We ran HSE06@PBE on In2AlP2Sb(100) (No. 44) (8.4 Å thick film) and found that its electron affinity (EA) is 3.70 eV.
When CdS(11-20) (No. 194) (7.6 Å thick film) is calculated with HSEsol, the electron affinity (EA) is 4.38 eV. Experiment gives CdS (P63mc) an electron affinity of 4.8 eV (single crystal, photoemission).
We ran hybrid DFT (HSE06) on an atomically thin sheet of BiSbTe3 (No. 160) (2-layer) (remark: doubtful) and found that its electron affinity (EA) is 4.42 eV.
We ran DFT (PBEsol) on rutile TiO2(100) (No. 136) (4.6 Å thick film) and found that its electron affinity (EA) is 4.68 eV. Experimentally, TiO2 (rutile, P42/mnm) has an electron affinity of 4 eV (single crystal, derived from Au barrier height, assuming effective mass 9 m0, Au Schottky barrier).
We ran SCAN on the (11-20) surface of YAlO3 (R-3c) (10.6 Å film) and found that its electron affinity (EA) is 2.22 eV.
We ran DFT (PBE) on zinc-blende InP(110) (6.2 Å thick film) and found that its electron affinity (EA) is 4.48 eV. Experiment gives it an electron affinity of 4.4 eV ((110) face, derived from the photoelectric threshold).
When the As_Ge defect (site 3 of 3) in a sheet of GeP (1 out of 18) is calculated with PBE+D3, the electron affinity (EA) is 4.40 eV.
We ran DFT-LDA on InGaSeTe(100) (No. 5) (8.4 Å thick film) and found that its electron affinity (EA) is 4.22 eV.
When the (11-20) surface of ilmenite CdSnO3 (R-3) (5.5 Å film) is calculated with DFT (PBEsol), the electron affinity (EA) is 5.35 eV.
We ran DFT (r2SCAN) on the (001) surface of rock-salt YAs (Fm-3m) (5.8 Å film) and found that its electron affinity (EA) is 3.92 eV.
We ran MS2 on a sheet of SnBiSbTe4 (R3m) (1 layer) (remark: doubtful) and found that its electron affinity (EA) is 4.31 eV.
We ran DFT-LDA on an atomically thin sheet of α-GeS (thickness 1 layer) and found that its electron affinity (EA) is 3.64 eV. As measured, GeS (Pnma) has an electron affinity of 4.11 eV (photoemission ionisation energy minus band gap).
We ran hybrid DFT (HSE06) on orthorhombic CaTiO3(001) (No. 62) (8.0 Å thick film) and found that its electron affinity (EA) is 3.29 eV.
When the (110) surface of CdO (F-43m) (9.0 Å film) is calculated with PBE+SOC, the electron affinity (EA) is 4.78 eV.
When the (100) surface of rutile SnO2 (P42/mnm) (11.9 Å film) is calculated with PBEsol+D3, the electron affinity (EA) is 6.56 eV. Measurements on SnO2 (P42/mnm) find an electron affinity of 4.3 eV.
When the (0001) surface of beta-Ge3N4 (P63/m) (6.2 Å film) is calculated with DFT (PBE), the electron affinity (EA) is 4.93 eV.